First-principles data

NiMn(10-10) surface in R-3m, thickness t = 3.5 Å by r²SCAN (remark: doubtful) -> vacuum work function 4.65 eV
Fe, (0001) slab, thickness: approx. 10 Å by optB88-vdW (remark: doubtful) -> vacuum work function 5.42 eV
Au, (111) slab, thickness: approx. 12 Å by GGA-PBEsol -> vacuum work function 5.29 eV
LiYAlSi2(100) surface in Imm2, thickness t = 4.0 Å by GGA-PBE -> vacuum work function 3.41 eV
Cu3Al in Pmmn, (100) surface, 8.5 Å film by GGA-PBE -> vacuum work function 4.76 eV
ZnSnN2(11-20) surface in P-6m2, thickness t = 3.6 Å by LDA -> vacuum work function 4.74 eV [experiment: ZnSnN2 (Pna21): work function = 4.04 eV (film, (001) face, UPS)]
HfTiN2(100) surface in P4/nmm, thickness t = 6.3 Å by GGA-PBE -> vacuum work function 3.46 eV
hexagonal close-packed K(0001) surface, thickness t = 15.6 Å by PBE+D3(BJ) -> vacuum work function 2.40 eV [experiment: K (Im-3m): work function = 2.26 eV]
NbReSi(10-10) surface in P-62m, thickness t = 11.8 Å by r²SCAN -> vacuum work function 4.53 eV
Pd2Ga in Pnma, (001) surface, 3.9 Å film by GGA-PBEsol -> vacuum work function 4.68 eV
HfZrTiSe6 in P312, 2D form, 2 monolayers by vdW-DF-cx (remark: doubtful) -> vacuum work function 5.35 eV
Ag2Cu3Al5(010) surface in C2/m, thickness t = 6.2 Å by PBE+D3(BJ) -> vacuum work function 4.59 eV
HfZrN2(001) surface in Pmmn, thickness t = 5.5 Å by r²SCAN -> vacuum work function 3.71 eV
NaIn in Pm-3m, (110) surface, 8.0 Å film by LDA -> vacuum work function 3.01 eV
NiCu2Al4 in R3m, (11-20) surface, 4.1 Å film by r2SCAN+rVV10 -> vacuum work function 4.30 eV
TaVSn4S2Se10, sheet by GGA-PBE (remark: doubtful) -> vacuum work function 5.67 eV
CaF2-type CoSi2(111) surface, thickness t = 6.1 Å by PW91 -> vacuum work function 5.14 eV [experiment: CoSi2 (Fm-3m): work function = 4.77 eV (photoemission in ultrahigh vacuum)]
GeSe2 in P-3m1, 2D form, 4 monolayers by optB88-vdW -> vacuum work function 5.96 eV
W2Mo5, (001) slab, t_film ≈ 10 Å, surface ∥ parent {411}_cubic, outermost Mo → Nb by r²SCAN -> vacuum work function 3.36 eV
1T-FeCl2 in P-3m1, 2D form, 3 monolayers by rev-vdW-DF2 -> vacuum work function 5.70 eV
Ni2GeSi in P21, (001) surface, 4.6 Å film by GGA-PBE -> vacuum work function 4.62 eV
Cu2TlSe2(100) surface in I4/mmm, thickness t = 7.6 Å by r2SCAN+SOC -> vacuum work function 5.18 eV
Ni3Sn2Sb2(001) surface in C2/m, thickness t = 5.1 Å by LDA -> vacuum work function 4.46 eV
fluorite-type AuIn2(111) surface, thickness t = 7.7 Å by GGA-PBE (remark: doubtful: the k-mesh, or the interpolation on it, may be too coarse) -> vacuum work function 3.90 eV